DFT (PBEsol) run on Co2ZrSi6 [P-3m1], -1% biaxial strain in the (11-20) plane finished: DOS near E_F (about ±0.2 eV) = 0.316 states/eV per atom, E_strained − E_unstrained = 2.551 meV/atom, average of the two in-plane principal stresses (tension taken as positive) = -2.797 GPa
DFT (LDA) run on ZnGeO2 [P4/nmm] finished: calculated E_gap = 1.11 eV
PET-MAD-S 1.6 (machine-learned potential) run on HfZrNb2O8 [Pmm2], -0.5% biaxial strain in the (001) plane finished: E_strained − E_unstrained = 0.971 meV/atom, average of the two in-plane principal stresses (tension taken as positive) = -2.896 GPa
DFT (PBE) run on 3R-WS2 [R3m] finished: calculated minimum direct energy gap = 1.925 eV [experiment: smallest direct gap 2.06 eV (3R, 77 K, A exciton transition energy, exciton binding not added)]
DFT (PBEsol) run on Mg4CdZnAs4 [Pm] finished: calculated minimum direct energy gap = 0.501 eV
PET-OMat-S (machine-learned potential) run on Ti6SeS5 [P-6m2], (0001)-plane biaxial strain: -1.5% finished: E_strained − E_unstrained = 4.635 meV/atom, average of the two in-plane principal stresses (tension taken as positive) = -3.483 GPa
MACE-MPA-0 (machine-learned potential) run on hafnium germanate (HfGeO4) [Pmn2_1] finished: compression modulus = 198 GPa [experiment: HfGeO4 (I41/a): bulk modulus 242 GPa (high-pressure angle-dispersive powder X-ray diffraction)]
SevenNet-l3i5 (machine-learned potential) run on Sr2RuTaO6 [P4/mmm], +2.25% uniaxial deformation along [110], cell otherwise fixed finished: E_strained − E_unstrained = 5.530 meV/atom, uniaxial tensile stress (negative in compression) = 5.899 GPa
AM05 run on HfZr2N3 [P-3m1] (remark: doubtful: it includes the strain energy of another functional's geometry) finished: ΔE_f = -1.86 eV/atom
SevenNet-l3i5 (machine-learned potential) run on ordered Mg0.5Zn0.5O [Pm] finished: atomic volume = 12.3 Å3/atom
PW91 run on cubic Laves phase ZrCo2, ferromagnetic finished: magnetic moment per atom = 0.00 Bohr magnetons per atom
DFT (r2SCAN) run on La2LuAlO6 [C2/m], uniaxial [010] strain of -3.6% finished: electron band mass = 1.15 m0
GFN1-xTB (tight binding) run on TaW3S4Se4 [P3m1], uniaxial [1-100] strain of -0.5% finished: atomic volume = 17.8 Å3/atom
LAK run on Ni3Pt2Mn [P4/mmm] finished: DOS near E_F (about ±0.2 eV) = 0.601 states/eV per atom, spin polarization near the Fermi level = -50.49 %, maximum local spin moment = 3.701 Bohr magnetons
DFT (PBEsol) run on TlTi5S8 [C2/m], (001)-plane biaxial strain: +1.2% finished: calculated E_gap = 0.00 eV
DFT (LDA) run on cubic cobalt monogermanide finished: compression modulus = 187 GPa
GFN1-xTB (tight binding) run on MnP-type NiSi [Pnma] (remark: doubtful: it relaxed to a cell whose proportions differ from the given one's by over 8%; without LO-TO splitting) finished: ω_max(Γ) = 290 1/cm [experiment: NiSi (Pnma): highest zone-centre phonon 398 cm⁻¹ (film, Raman scattering at room temperature)]
SevenNet-l3i5 (machine-learned potential) run on BiNbN2Cl2 [Cmmm] finished: atomic volume = 19.2 Å3/atom
DFT (LDA) run on Al3RhN [Pm-3m] (remark: without LO-TO splitting) finished: ω_max(Γ) = 630 1/cm
DFT (PBEsol) run on W2Ta [I4/mmm] finished: atomic volume = 16.2 Å3/atom
RPBE run on InPS4 [I-4], uniaxial [100] strain of +3% finished: directionally averaged hole effective mass (harmonic mean) = 1.038 m0
HSE06@PBE run on anti-K2NiF4-type Sr4P2O, (001)-plane biaxial strain: +4.5% finished: calculated E_gap = 1.83 eV
PET-OMat-S (machine-learned potential) run on NbCo [Pm-3m] finished: atomic volume = 14.8 Å3/atom
DFT (LDA) run on zinc-blende cadmium(II) telluride [F-43m] finished: atomic volume = 32.8 Å3/atom [experiment: volume 34.01 Å³/atom (diffraction)]
TPSS run on NaCl-type potassium iodide finished: Voigt-Reuss-Hill Poisson ratio ν_VRH = 0.264, polycrystalline longitudinal sound velocity = 2.376 km s⁻¹, isotropic aggregate V_S = 1.347 km s⁻¹, θ_D^el = 123.2 K [experiment: Poisson's ratio 0.3, longitudinal speed of sound 2.536 km/s (rock salt, single crystal, 295 K, Hill average of single-crystal constants, ultrasonic pulse), transverse speed of sound 1.371 km/s (NaCl structure, polycrystal, derived from elastic constants and density, VRH average), Debye temperature 131 K (NaCl structure, 298 K, from elastic constants)]
RPBE run on yttrium sesquioxide (Y2O3) [R-3c] finished: calculated minimum direct energy gap = 4.900 eV [experiment: Y2O3 (Ia-3): band gap 5.6 eV (approximate)]
DFT (PBEsol) run on scheelite thorium orthogermanate, (001) plane strained biaxially by +1.5%, remaining dimensions unchanged finished: calculated minimum direct energy gap = 3.882 eV
DFT (PBE) run on Al4C2Ge [R3m], at 6 GPa finished: ρ = 3.511 g/cm³, mean distance to the closest neighbouring atom = 2.101 Å, (V − V_0)/V_0 = -5.924 %
PBE+D3(BJ) run on MgSnN2 [P-6m2] (remark: doubtful) finished: DOS near E_F (about ±0.2 eV) = 0.037 states/eV per atom
PBE+D3(BJ) run on Hf2ZrS6 [C2/m], -1.5% biaxial strain in the (001) plane finished: unit cell dimension a = 18.47 Å, b-axis lattice constant = 3.557 Å, cell length c = 5.772 Å, ρ = 5.608 g/cm³, mean distance to the closest neighbouring atom = 2.527 Å, minimum first-shell distance around S = 2.524 Å
DFT (PBE) run on WGa2B2 [Imm2], -2.4% biaxial strain in the (100) plane, other dimensions held finished: mean distance to the closest neighbouring atom = 2.030 Å, minimum first-shell distance around B = 1.697 Å, maximum first-shell bond length around boron = 1.697 Å
DFT (PBE) run on defect pyrochlore CsW2O6, (001)-plane biaxial strain: +1% finished: atomic volume = 16.0 Å3/atom